Simulation summary

PET-OMAD-S+D3(BJ) (machine-learned potential) predicts that WMoS2Se2 (Cm) (+1.5% biaxial strain in the (100) plane) has a volume of 18 Å³/atom. DFT (PBEsol) predicts that ThCr2Si2-type Co2BaAs2 has a density of states at the Fermi level of 0.902 states/eV per atom, a spin polarisation in the vicinity of the Fermi level of 29.52 % and a highest spin magnetic moment among all atomic sites of 0.300 μB. DFT-LDA gives MgZnZr4O10 (Amm2) an electron band mass of 1.51 m₀. SCAN gives NbSrAsO6 (P312) a computed bandgap of 2.7 eV. PET-OMat-S (machine-learned potential) gives ScNa3F6 (Fm-3m) a volume of 15 Å³/atom. Experimentally, ScNa3F6 (P21/c) has a volume of 13.20 Å³/atom (diffraction). PET-OMat-S (machine-learned potential) gives PdPtGe (I-4m2) a volume of 17 Å³/atom. PET-OMat-S+D3(BJ) (machine-learned potential) gives InN a lowest optical phonon frequency at Γ (imaginary shown as negative) of 88.81 cm^-1. DFT (PBEsol) gives rock-salt YN (Fm-3m) (-3% uniaxial strain along [110]) a volume of 14 Å³/atom. Experimentally, unstrained YN (Fm-3m) has a volume of 14.65 Å³/atom (diffraction). PBE+U predicts that Fe2LiOF5 (Pc) has a lattice parameter a of 4.719 Å, a cell parameter along the b axis of 4.718 Å, a unit cell dimension c of 10.32 Å and a conventional unit cell angle β of 117.1 deg. DFT (PBEsol) gives CrTiZrC (P-6m2) (fixed ZrTiMoC cell) a magnetic moment of 0.6 μB/atom. PET-MAD-S 1.6 (machine-learned potential) gives VTiCN (P4/mmm) a ΔH_f of -1.2 eV atom⁻¹. SevenNet-l3i5 (machine-learned potential) predicts that Sn6CuAu5 (P-3m1) (+0.8% biaxial strain parallel to (0001)) has a volume of 23 Å³/atom.